Simulation summary

With PBEsol, we obtain for Ba2VNbO6 (P4/mmm) a lattice constant a of 4.018 angstrom, a lattice parameter c of 8.028 angstrom, a calculated density of 6.592 g/cm3 and a mean nearest-neighbour (NN) spacing of 2.154 angstrom.
With PBE, we obtain for Al4P2AsSb (P-42m) (-3.6% uniaxial strain along [110], other dimensions held) a mean nearest-neighbour (NN) spacing of 2.422 angstrom, a shortest Al–X distance (X in the first shell) of 2.384 angstrom and a longest Al–neighbour distance in the first coordination sphere of 2.587 angstrom.
Calculations on ordered PbHf0.5Ti0.5O3 (#25) (+0.8% biaxial strain in the (001) plane) with PBE+U yield a calculated E_g (direct) of 2.762 eV.
With revTPSS, we obtain for B1 aluminum nitride a volume per atom of 8 A^3/atom. When AlN (P63mc) is measured, the volume is 10.43 Å³/atom (diffraction).
With LDA, we obtain for NbP (I41md) (-3% uniaxial strain along [110]) a strain energy per atom of 18.32 meV/atom and a uniaxial stress (tension positive) of -12.69 GPa.
With PBE, we obtain for W2MoO9 (#65) (+2% uniaxial strain along [010]) (remark: doubtful: the gap is so narrow that the bands may be inverted) a m_h* (harmonic average over directions) of 1.905 mₑ.
Calculations on LiSn2B4 (Amm2) with LDA yield an E_f of 0.6 eV/atom.
With PBE0@PBE, we obtain for β-tin nitride (#176) a calculated band gap of 2.0 eV. As measured, Sn3N4 (γ, spinel, Fd-3m) has a band gap of 1.6 eV (direct, approximate).
With WC, we obtain for ordered Sc0.5In0.5N (#166) a bulk modulus K of 190 GPa.
With r2SCAN, we obtain for PbSrHf2O6 (#123) a volume per atom of 14 A^3/atom.
Calculations on InGa3Al2N6 (#146) (+3% biaxial strain in the (0001) plane, other dimensions held) with LDA yield a m_h* (harmonic average over directions) of 0.451 mₑ.
Calculations on a 2D sheet of arsenic (+3% uniaxial strain in its plane, at right angles to a shortest lattice vector) with revTPSS yield a m_h* (harmonic average over directions) of 0.150 mₑ, a strain energy per atom of 1.379 meV/atom and a uniaxial stress (tension positive) of 0.367 N/m.
Calculations on LiLaMo2O8 (#82) (at 8 GPa) with PBEsol (remark: doubtful) yield a m_h* (harmonic average over directions) of 1.862 mₑ.
With PBE, we obtain for delafossite AgTaN2 (+2% biaxial strain in the (0001) plane) a m_h* (harmonic average over directions) of 0.327 mₑ, a strain energy per atom of 12.11 meV/atom and a mean in-plane normal stress in the tension-positive convention of 7.025 GPa.
With PET-OMAD-S (machine-learned potential), we obtain for Mo2Si5C7 (#160) a Voigt–Reuss–Hill shear modulus of 102.5 GPa, a Hill Young's modulus E_H of 265.6 GPa, a c11 of 375.0 GPa, a c12 of 125.8 GPa, a c13 of 120.4 GPa and a c33 of 479.4 GPa.
Calculations on GeSn2N4 (#11) with PBEsol yield a frequency of the lowest Γ-point optical mode (negative values denote imaginary frequencies) of 61.86 cm^-1.